Computed values

LDA run on TiRu2Al in P4/mmm, no. 123 finished: average volume per atom = 13.4 A^3/atom
r²SCAN run on GdYN2 in P-6m2, no. 187, 10 GPa finished: largest on-site spin moment = 6.761 Bohr magnetons
SCAN run on GaAlBi2 in P3m1 finished: average volume per atom = 32.1 A^3/atom
GFN1-xTB (tight binding) run on W2MoVS8 in Pmm2, no. 25 finished: bulk modulus B = 53 GPa
HSE03 run on Be2BVO6 in R3, no. 146 finished: calculated energy gap = 4.20 eV
GGA-PBE run on DyNiIn3 in Pm-3m, no. 221 finished: enthalpy of formation = -0.30 eV per atom
MACE-MPA-0 (machine-learned potential) run on 8H-SiC, biaxial ε∥ = +0.8%, (0001) plane finished: average volume per atom = 10.7 A^3/atom [measured: unstrained SiC (8-layer polytype, P63mc): volume 10.34 Å³/atom (diffraction)]
PET-MAD-S 1.6 (machine-learned potential) run on MgZnO2 in Pmc21, no. 26, uniaxial [100] strain of +3%, laterally clamped (remark: without LO-TO splitting) finished: top zone-centre optical mode = 532 cm^-1
MACE-MPA-0+D3(BJ) (machine-learned potential) run on ScCu2InO4 in P-3m1, no. 164, uniaxial strain ε = +2% along [1-100] finished: average volume per atom = 13.5 A^3/atom
rev-vdW-DF2 run on W2Mo2STe7 in Pm, no. 6, uniaxial strain ε = -2% along [100] finished: cell parameter a = 5.915 Å, unit-cell edge length b = 3.504 Å, length of lattice vector c = 14.06 Å, crystal density = 8.459 g/cc, mean nearest-neighbour distance = 2.642 Å, shortest bond length from S to its first coordination sphere = 2.398 Å
PET-MAD-S 1.6 (machine-learned potential) run on BaMg2Pb in P4/mmm, no. 123 finished: C44 = 24.85 GPa, Poisson's ratio (Hill) = 0.285, aggregate compressional wave velocity VP = 2.997 km s⁻¹, transverse wave speed cT in a polycrystalline solid = 1.643 km s⁻¹, θD^el = 171.8 K
r²SCAN run on pyrophanite (MnTiO3) in R-3 (remark: not the ground state) finished: crystal density = 4.635 g/cc, mean nearest-neighbour distance = 1.930 Å, cell parameter a = 5.139 Å, length of lattice vector c = 14.17 Å, average distance from the Mn site to its 6 nearest neighbors = 2.173 Å [measured: density 4.54 g/cm³ (298 K), a = 5.155, c = 14.18 Å (pyrophanite, ilmenite type, 298 K, X-ray diffraction)]
GGA-PBE run on ScTaO4 in Cmmm, no. 65 finished: bulk modulus B = 191 GPa
GGA-PBEsol run on pyrargyrite Ag3SbS3 in R3c, -0.8% biaxial strain in the (0001) plane finished: electron band mass = 0.42 mₑ
GGA-PBEsol run on PtFeCo3Ni3 in P4mm, no. 99, biaxial ε∥ = -1.5%, (001) plane finished: net magnetization = 1.26 Bohr magnetons per atom
MACE-MPA-0 (machine-learned potential) run on LaPdInO4 in I4mm, no. 107 finished: average volume per atom = 13.7 A^3/atom
LDA (VWN) run on Pt2Mo-type VNi2 in Immm, no. 71, 1.5 GPa finished: calculated energy gap = 0.00 eV
LDA (VWN) run on NbNiAl2 in I-4m2 finished: calculated energy gap = 0.00 eV
GGA-PBE run on Hg5SSe4 in R3m, no. 160, uniaxial [0001] strain of +2%, laterally clamped finished: total energy per atom referenced to zero strain = 2.723 meV atom⁻¹, axial stress under uniaxial loading (tensile positive) = 1.422 GPa
MACE-MPA-0 (machine-learned potential) run on TaNb in Pm-3m, no. 221, in the unit cell of TaW finished: bulk modulus B = 271 GPa
GGA-PBEsol run on anti-K2NiF4-type Ca4Bi2O finished: cell parameter a = 4.695 Å, length of lattice vector c = 16.35 Å, crystal density = 5.474 g/cc, mean nearest-neighbour distance = 2.684 Å [measured: a = 4.719 Å]
GGA-PBE run on Sr2Cr2In in C2/c, no. 15 finished: largest on-site spin moment = 3.760 Bohr magnetons
PBE+U run on Eu3AlBi3 in Cmce, no. 64 finished: net magnetization = 3.00 Bohr magnetons per atom
GGA-PBE run on YTi2NbO8 in I-4, no. 82 finished: C11 = 314.2 GPa, C12 = 167.0 GPa, C13 = 108.6 GPa, C33 = 211.8 GPa, C44 = -34.31 GPa